Boltzmann equation in r²SCAN run on Ba2GaGeP (P21/m) finished: off-diagonal share of the lattice thermal conductivity at 300 K from r2SCAN Boltzmann transport = 4.20 %, lattice thermal conductivity anisotropy ratio κ_max/κ_min at 300 K (BTE, r2SCAN) = 3.01, worst-direction phonon thermal conductivity k_ph at 300 K (Boltzmann transport, r2SCAN) = 1.12 W/mK, average phonon broadening relative to mode frequency at 300 K from the BTE with the r2SCAN functional = 1.67 %, Tr(κ_L)/3 at 300 K from DFT (r2SCAN) and the Boltzmann transport equation = 1.96 W/mK
Boltzmann equation in r²SCAN run on chalcopyrite ZnGeP2 (I-42d) finished: off-diagonal share of the lattice thermal conductivity at 300 K from r2SCAN Boltzmann transport = 0.51 %, lattice thermal conductivity anisotropy ratio κ_max/κ_min at 300 K (BTE, r2SCAN) = 1.00, worst-direction phonon thermal conductivity k_ph at 300 K (Boltzmann transport, r2SCAN) = 41.46 W/mK, average phonon broadening relative to mode frequency at 300 K from the BTE with the r2SCAN functional = 0.72 %, Tr(κ_L)/3 at 300 K from DFT (r2SCAN) and the Boltzmann transport equation = 41.46 W/mK [observed: thermal conductivity 0.35 W/(cm K) (chalcopyrite, single crystal)]
Boltzmann equation in r²SCAN+rVV10 run on Y₂CTe (P6₃/mmc) finished: off-diagonal share of the lattice thermal conductivity at 300 K from r2SCAN Boltzmann transport = 2.85 %, average phonon broadening relative to mode frequency at 300 K from the BTE with the r2SCAN functional = 2.21 %
Boltzmann equation in r²SCAN run on InAl2N3 (Cmc21) finished: off-diagonal share of the lattice thermal conductivity at 300 K from r2SCAN Boltzmann transport = 0.00 %, lattice thermal conductivity anisotropy ratio κ_max/κ_min at 300 K (BTE, r2SCAN) = 1.07, worst-direction phonon thermal conductivity k_ph at 300 K (Boltzmann transport, r2SCAN) = 60.91 W/mK, mean relative phonon linewidth at 300 K (r2SCAN) = 0.4 %, Tr(κ_L)/3 at 300 K from DFT (r2SCAN) and the Boltzmann transport equation = 63.72 W/mK
Boltzmann equation in r²SCAN run on IrMg₃O₆ (R3̄) finished: off-diagonal share of the lattice thermal conductivity at 300 K from r2SCAN Boltzmann transport = 11.26 %, mean relative phonon linewidth at 300 K (r2SCAN) = 2.5 %
Boltzmann equation in r²SCAN run on IrSc₃O₆ (R3̄) finished: off-diagonal share of the lattice thermal conductivity at 300 K from r2SCAN Boltzmann transport = 4.79 %, lattice thermal conductivity anisotropy ratio κ_max/κ_min at 300 K (BTE, r2SCAN) = 1.02, smallest principal value of the lattice thermal conductivity tensor at 300 K calculated with the r²SCAN functional = 11.5 W/mK, average phonon broadening relative to mode frequency at 300 K from the BTE with the r2SCAN functional = 1.18 %, Tr(κ_L)/3 at 300 K from DFT (r2SCAN) and the Boltzmann transport equation = 11.58 W/mK
Boltzmann equation in r²SCAN+rVV10 run on GaZn₂CuTe₄ (I4̄2m) finished: off-diagonal share of the lattice thermal conductivity at 300 K from r2SCAN Boltzmann transport = 1.07 %, lattice thermal conductivity anisotropy κ_max/κ_min at 300 K (dispersion-corrected r2SCAN) = 1.01, vdW-corrected r2SCAN phonon thermal conductivity κ_ph in the direction of poorest heat conduction at 300 K = 12.98 W/mK, average frequency-normalised phonon broadening at 300 K from r2SCAN including dispersion interactions = 1.0 %, Tr(κ_L)/3 at 300 K from DFT (r2SCAN) and the Boltzmann transport equation = 13.06 W/mK
Boltzmann equation in r²SCAN run on BiY₃O₇ (Cmcm) finished: off-diagonal share of the lattice thermal conductivity at 300 K from r2SCAN Boltzmann transport = 19.56 %, lattice thermal conductivity anisotropy ratio κ_max/κ_min at 300 K (BTE, r2SCAN) = 1.38, smallest principal value of the lattice thermal conductivity tensor at 300 K calculated with the r²SCAN functional = 2.45 W/mK, average phonon broadening relative to mode frequency at 300 K from the BTE with the r2SCAN functional = 5.87 %, Tr(κ_L)/3 at 300 K from DFT (r2SCAN) and the Boltzmann transport equation = 2.81 W/mK
Boltzmann equation in r²SCAN run on SnCaBa (Pnma) finished: off-diagonal share of the lattice thermal conductivity at 300 K from r2SCAN Boltzmann transport = 4.59 %, lattice thermal conductivity anisotropy ratio κ_max/κ_min at 300 K (BTE, r2SCAN) = 1.19, worst-direction phonon thermal conductivity k_ph at 300 K (Boltzmann transport, r2SCAN) = 1.50 W/mK, average phonon broadening relative to mode frequency at 300 K from the BTE with the r2SCAN functional = 1.39 %, average lattice thermal conductivity at 300 K (r2SCAN) = 1.6 W/mK
Boltzmann equation in r²SCAN run on Sc₂CaO₄ (Pnma) finished: off-diagonal share of the lattice thermal conductivity at 300 K from r2SCAN Boltzmann transport = 9.73 %, lattice thermal conductivity anisotropy ratio κ_max/κ_min at 300 K (BTE, r2SCAN) = 2.41, worst-direction phonon thermal conductivity k_ph at 300 K (Boltzmann transport, r2SCAN) = 4.74 W/mK, average phonon broadening relative to mode frequency at 300 K from the BTE with the r2SCAN functional = 1.83 %, average lattice thermal conductivity at 300 K (r2SCAN) = 7.01 W/mK
Boltzmann equation in r²SCAN run on ZnCaO₂ (R3̄m) finished: off-diagonal share of the lattice thermal conductivity at 300 K from r2SCAN Boltzmann transport = 12.00 %, lattice thermal conductivity anisotropy ratio κ_max/κ_min at 300 K (BTE, r2SCAN) = 1.37, worst-direction phonon thermal conductivity k_ph at 300 K (Boltzmann transport, r2SCAN) = 3.26 W/mK, average phonon broadening relative to mode frequency at 300 K from the BTE with the r2SCAN functional = 5.70 %, average lattice thermal conductivity at 300 K (r2SCAN) = 4.1 W/mK
Boltzmann equation in r²SCAN run on AlZnSbTe (R3m) finished: off-diagonal share of the lattice thermal conductivity at 300 K from r2SCAN Boltzmann transport = 0.26 %, lattice thermal conductivity anisotropy ratio κ_max/κ_min at 300 K (BTE, r2SCAN) = 1.11, worst-direction phonon thermal conductivity k_ph at 300 K (Boltzmann transport, r2SCAN) = 14.43 W/mK, average phonon broadening relative to mode frequency at 300 K from the BTE with the r2SCAN functional = 0.67 %, Tr(κ_L)/3 at 300 K from DFT (r2SCAN) and the Boltzmann transport equation = 15.51 W/mK
Boltzmann equation in r²SCAN run on rosiaite (PbSb₂O₆) finished: off-diagonal share of the lattice thermal conductivity at 300 K from r2SCAN Boltzmann transport = 4.13 %, lattice thermal conductivity anisotropy ratio κ_max/κ_min at 300 K (BTE, r2SCAN) = 2.81, worst-direction phonon thermal conductivity k_ph at 300 K (Boltzmann transport, r2SCAN) = 2.54 W/mK, average phonon broadening relative to mode frequency at 300 K from the BTE with the r2SCAN functional = 1.17 %, average lattice thermal conductivity at 300 K (r2SCAN) = 5.59 W/mK
Boltzmann equation in r²SCAN run on Li₂C₂ (Immm) finished: off-diagonal share of the lattice thermal conductivity at 300 K from r2SCAN Boltzmann transport = 5.07 %, lattice thermal conductivity anisotropy ratio κ_max/κ_min at 300 K (BTE, r2SCAN) = 1.66, worst-direction phonon thermal conductivity k_ph at 300 K (Boltzmann transport, r2SCAN) = 7.00 W/mK, average phonon broadening relative to mode frequency at 300 K from the BTE with the r2SCAN functional = 6.07 %, Tr(κ_L)/3 at 300 K from DFT (r2SCAN) and the Boltzmann transport equation = 8.64 W/mK, direction-averaged κ_L (r2SCAN, 300 K, 20 nm grains) = 4.99 W/mK
Boltzmann equation in r²SCAN run on MoCaSr₂O₆ (P2₁/c) finished: off-diagonal share of the lattice thermal conductivity at 300 K from r2SCAN Boltzmann transport = 19.32 %, κ_L,max/κ_L,min (r2SCAN, 300 K) = 1.21, smallest principal value of the lattice thermal conductivity tensor at 300 K calculated with the r²SCAN functional = 2.16 W/mK, mean relative phonon linewidth at 300 K (r2SCAN) = 3.8 %, Tr(κ_L)/3 at 300 K from DFT (r2SCAN) and the Boltzmann transport equation = 2.32 W/mK
Boltzmann equation in r²SCAN run on LaYO₄ (Cm) finished: off-diagonal share of the lattice thermal conductivity at 300 K from r2SCAN Boltzmann transport = 2.12 %, lattice thermal conductivity anisotropy ratio κ_max/κ_min at 300 K (BTE, r2SCAN) = 1.36, worst-direction phonon thermal conductivity k_ph at 300 K (Boltzmann transport, r2SCAN) = 6.93 W/mK, average phonon broadening relative to mode frequency at 300 K from the BTE with the r2SCAN functional = 1.91 %, Tr(κ_L)/3 at 300 K from DFT (r2SCAN) and the Boltzmann transport equation = 8.51 W/mK
Boltzmann equation in r²SCAN+rVV10 run on chalcopyrite InCuTe₂ finished: off-diagonal share of the lattice thermal conductivity at 300 K from r2SCAN Boltzmann transport = 1.80 %, lattice thermal conductivity anisotropy ratio κ_max/κ_min at 300 K (BTE, r2SCAN) = 1.02, worst-direction phonon thermal conductivity k_ph at 300 K (Boltzmann transport, r2SCAN) = 8.04 W/mK, average phonon broadening relative to mode frequency at 300 K from the BTE with the r2SCAN functional = 1.42 %, Tr(κ_L)/3 at 300 K from DFT (r2SCAN) and the Boltzmann transport equation = 8.15 W/mK [observed: thermal conductivity 4.9 W/(m K) (chalcopyrite, 300 K)]
Boltzmann equation in r²SCAN run on ZnBaO₂ (P3₁21) finished: off-diagonal share of the lattice thermal conductivity at 300 K from r2SCAN Boltzmann transport = 9.33 %, lattice thermal conductivity anisotropy ratio κ_max/κ_min at 300 K (BTE, r2SCAN) = 1.15, smallest principal value of the lattice thermal conductivity tensor at 300 K calculated with the r²SCAN functional = 2.74 W/mK, average phonon broadening relative to mode frequency at 300 K from the BTE with the r2SCAN functional = 3.16 %, Tr(κ_L)/3 at 300 K from DFT (r2SCAN) and the Boltzmann transport equation = 2.88 W/mK
Boltzmann equation in r²SCAN+rVV10 run on ZnMgTeS (R3m) finished: off-diagonal share of the lattice thermal conductivity at 300 K from r2SCAN Boltzmann transport = 0.59 %, lattice thermal conductivity anisotropy ratio κ_max/κ_min at 300 K (BTE, r2SCAN) = 1.52, worst-direction phonon thermal conductivity k_ph at 300 K (Boltzmann transport, r2SCAN) = 11.50 W/mK, average phonon broadening relative to mode frequency at 300 K from the BTE with the r2SCAN functional = 0.85 %, Tr(κ_L)/3 at 300 K from DFT (r2SCAN) and the Boltzmann transport equation = 15.50 W/mK
Boltzmann equation in r²SCAN run on Al₃YN₄ (Cm) finished: off-diagonal share of the lattice thermal conductivity at 300 K from r2SCAN Boltzmann transport = 0.00 %, lattice thermal conductivity anisotropy ratio κ_max/κ_min at 300 K (BTE, r2SCAN) = 2.26, smallest principal value of the lattice thermal conductivity tensor at 300 K calculated with the r²SCAN functional = 19.1 W/mK, average phonon broadening relative to mode frequency at 300 K from the BTE with the r2SCAN functional = 0.60 %, Tr(κ_L)/3 at 300 K from DFT (r2SCAN) and the Boltzmann transport equation = 28.43 W/mK
Boltzmann equation in r²SCAN+rVV10 run on Ca₃AsN (Pnma) finished: off-diagonal share of the lattice thermal conductivity at 300 K from r2SCAN Boltzmann transport = 16.71 %, lattice thermal conductivity anisotropy ratio κ_max/κ_min at 300 K (BTE, r2SCAN) = 1.09, worst-direction phonon thermal conductivity k_ph at 300 K (Boltzmann transport, r2SCAN) = 2.23 W/mK, average phonon broadening relative to mode frequency at 300 K from the BTE with the r2SCAN functional = 2.77 %, Tr(κ_L)/3 at 300 K from DFT (r2SCAN) and the Boltzmann transport equation = 2.34 W/mK
Boltzmann equation in r²SCAN run on Rb2MgSiTe4 (I-42m) finished: off-diagonal share of the lattice thermal conductivity at 300 K from r2SCAN Boltzmann transport = 8.43 %, lattice thermal conductivity anisotropy ratio κ_max/κ_min at 300 K (BTE, r2SCAN) = 2.39, worst-direction phonon thermal conductivity k_ph at 300 K (Boltzmann transport, r2SCAN) = 0.64 W/mK, average phonon broadening relative to mode frequency at 300 K from the BTE with the r2SCAN functional = 2.39 %, Tr(κ_L)/3 at 300 K from DFT (r2SCAN) and the Boltzmann transport equation = 0.93 W/mK
Boltzmann equation in r²SCAN run on BaTe₂O₆ (Cmcm) finished: off-diagonal share of the lattice thermal conductivity at 300 K from r2SCAN Boltzmann transport = 19.00 %, κ_L,max/κ_L,min (r2SCAN, 300 K) = 3.63, smallest principal value of the lattice thermal conductivity tensor at 300 K calculated with the r²SCAN functional = 0.71 W/mK, mean relative phonon linewidth at 300 K (r2SCAN) = 3.6 %, Tr(κ_L)/3 at 300 K from DFT (r2SCAN) and the Boltzmann transport equation = 1.81 W/mK
Boltzmann equation in r²SCAN run on NdAsO4 (I41/a) finished: off-diagonal share of the lattice thermal conductivity at 300 K from r2SCAN Boltzmann transport = 2.69 %, lattice thermal conductivity anisotropy ratio κ_max/κ_min at 300 K (BTE, r2SCAN) = 1.38, worst-direction phonon thermal conductivity k_ph at 300 K (Boltzmann transport, r2SCAN) = 6.83 W/mK, average phonon broadening relative to mode frequency at 300 K from the BTE with the r2SCAN functional = 1.16 %, Tr(κ_L)/3 at 300 K from DFT (r2SCAN) and the Boltzmann transport equation = 8.56 W/mK, direction-averaged κ_L (r2SCAN, 300 K, 20 nm grains) = 3.42 W/mK
Boltzmann equation in r²SCAN+rVV10 run on MgHgZn2Se4 (I-42m) finished: off-diagonal share of the lattice thermal conductivity at 300 K from r2SCAN Boltzmann transport = 4.46 %, lattice thermal conductivity anisotropy ratio κ_max/κ_min at 300 K (BTE, r2SCAN) = 1.31, worst-direction phonon thermal conductivity k_ph at 300 K (Boltzmann transport, r2SCAN) = 1.97 W/mK, average phonon broadening relative to mode frequency at 300 K from the BTE with the r2SCAN functional = 2.30 %, Tr(κ_L)/3 at 300 K from DFT (r2SCAN) and the Boltzmann transport equation = 2.38 W/mK
Boltzmann equation in r²SCAN run on BiLaO₄ (C2/c) finished: off-diagonal share of the lattice thermal conductivity at 300 K from r2SCAN Boltzmann transport = 7.08 %, lattice thermal conductivity anisotropy ratio κ_max/κ_min at 300 K (BTE, r2SCAN) = 1.46, worst-direction phonon thermal conductivity k_ph at 300 K (Boltzmann transport, r2SCAN) = 3.71 W/mK, average phonon broadening relative to mode frequency at 300 K from the BTE with the r2SCAN functional = 2.42 %, average lattice thermal conductivity at 300 K (r2SCAN) = 4.36 W/mK
Boltzmann equation in r²SCAN+rVV10 run on SnSeS (P3m1) finished: off-diagonal share of the lattice thermal conductivity at 300 K from r2SCAN Boltzmann transport = 0.63 %, lattice thermal conductivity anisotropy ratio κ_max/κ_min at 300 K (BTE, r2SCAN) = 6.46, vdW-corrected r2SCAN phonon thermal conductivity κ_ph in the direction of poorest heat conduction at 300 K = 1.85 W/mK, average frequency-normalised phonon broadening at 300 K from r2SCAN including dispersion interactions = 2.1 %, Tr(κ_L)/3 at 300 K from DFT (r2SCAN) and the Boltzmann transport equation = 8.57 W/mK
Boltzmann equation in r²SCAN run on CuNaO (I4/mmm) finished: off-diagonal share of the lattice thermal conductivity at 300 K from r2SCAN Boltzmann transport = 4.70 %, lattice thermal conductivity anisotropy ratio κ_max/κ_min at 300 K (BTE, r2SCAN) = 1.02, worst-direction phonon thermal conductivity k_ph at 300 K (Boltzmann transport, r2SCAN) = 5.08 W/mK, average phonon broadening relative to mode frequency at 300 K from the BTE with the r2SCAN functional = 1.71 %, Tr(κ_L)/3 at 300 K from DFT (r2SCAN) and the Boltzmann transport equation = 5.17 W/mK
Boltzmann equation in r²SCAN run on Ga3AlSb4 (P-43m) finished: off-diagonal share of the lattice thermal conductivity at 300 K from r2SCAN Boltzmann transport = 0.38 %, lattice thermal conductivity anisotropy ratio κ_max/κ_min at 300 K (BTE, r2SCAN) = 1.00, worst-direction phonon thermal conductivity k_ph at 300 K (Boltzmann transport, r2SCAN) = 40.69 W/mK, average phonon broadening relative to mode frequency at 300 K from the BTE with the r2SCAN functional = 0.47 %, average lattice thermal conductivity at 300 K (r2SCAN) = 40.69 W/mK
Boltzmann equation in r²SCAN run on InMgF₅ (C2/c) finished: off-diagonal share of the lattice thermal conductivity at 300 K from r2SCAN Boltzmann transport = 19.30 %, lattice thermal conductivity anisotropy ratio κ_max/κ_min at 300 K (BTE, r2SCAN) = 1.85, worst-direction phonon thermal conductivity k_ph at 300 K (Boltzmann transport, r2SCAN) = 2.36 W/mK, average phonon broadening relative to mode frequency at 300 K from the BTE with the r2SCAN functional = 4.48 %, average lattice thermal conductivity at 300 K (r2SCAN) = 3.12 W/mK
Boltzmann equation in r²SCAN+D4 run on alpha-GeSe (Pnma) finished: off-diagonal share of the lattice thermal conductivity at 300 K from r2SCAN Boltzmann transport = 2.00 %, Tr(κ_L)/3 at 300 K from DFT (r2SCAN) and the Boltzmann transport equation = 4.88 W/mK, average frequency-normalised phonon broadening at 300 K from r2SCAN including dispersion interactions = 0.9 %, worst-direction phonon thermal conductivity k_ph at 300 K (Boltzmann transport, r2SCAN) = 1.46 W/mK, lattice thermal conductivity anisotropy κ_max/κ_min at 300 K (dispersion-corrected r2SCAN) = 6.4 [observed: thermal conductivity 2.5 W/(m K) (300 K)]
Boltzmann equation in r²SCAN+rVV10 run on YTlTe₂ (R3̄m) finished: off-diagonal share of the lattice thermal conductivity at 300 K from r2SCAN Boltzmann transport = 5.65 %, lattice thermal conductivity anisotropy ratio κ_max/κ_min at 300 K (BTE, r2SCAN) = 1.12, worst-direction phonon thermal conductivity k_ph at 300 K (Boltzmann transport, r2SCAN) = 1.26 W/mK, average phonon broadening relative to mode frequency at 300 K from the BTE with the r2SCAN functional = 2.90 %, Tr(κ_L)/3 at 300 K from DFT (r2SCAN) and the Boltzmann transport equation = 1.36 W/mK